{"compound": "Al2 As5 In4 Sb1", "space_group": "#8", "method": "PET-OMAD-S (machine-learned potential)", "atomic volume [A^3/atom]": 27.3}
{"compound": "rock-salt chromium monocarbide", "method": "DFT-PBE", "atomic volume [A^3/atom]": 8.7}
{"compound": "Ge1 Ni6 Si1", "space_group": "#123", "system": "(001) plane strained biaxially by -2.4%", "method": "PET-OMat-S (machine-learned potential)", "atomic volume [A^3/atom]": 10.8}
{"compound": "chalcopyrite CuInSe2", "space_group": "I-42d", "measured": "volume = 24.30 Å³/atom (293 K, diffraction)", "method": "PBE+D4", "atomic volume [A^3/atom]": 24.6}
{"compound": "columbite-type calcium metaniobate", "measured": "volume = 12.41 Å³/atom (diffraction)", "method": "DFT (LDA)", "atomic volume [A^3/atom]": 12.0}
{"compound": "N5 Sb3", "space_group": "#63", "method": "DFT-PBEsol", "atomic volume [A^3/atom]": 13.7}
{"compound": "C1 Ge4 Si3 Sn2", "space_group": "#160", "method": "DFT-PBE", "atomic volume [A^3/atom]": 22.3}
{"compound": "gallium aluminum nitride Ga3AlN4", "space_group": "#215", "system": "(001) plane strained biaxially by -2%", "method": "DFT-PBEsol", "atomic volume [A^3/atom]": 10.9}
{"compound": "B1 Be2 Cs1 F2 O3", "space_group": "#155", "measured": "volume = 13.58 Å³/atom (293 K, diffraction)", "method": "PET-MAD-S 1.6 (machine-learned potential)", "atomic volume [A^3/atom]": 13.6}
{"compound": "LiInO2", "space_group": "P63/mmc", "method": "vdW-DF-C09", "atomic volume [A^3/atom]": 13.9}
{"compound": "Al1 In1 N1 Sb1", "space_group": "#156", "method": "SevenNet-0 (machine-learned potential)", "atomic volume [A^3/atom]": 22.0}
{"compound": "intermetallic PtAu", "space_group": "#187", "method": "DFT-r2SCAN", "atomic volume [A^3/atom]": 16.4}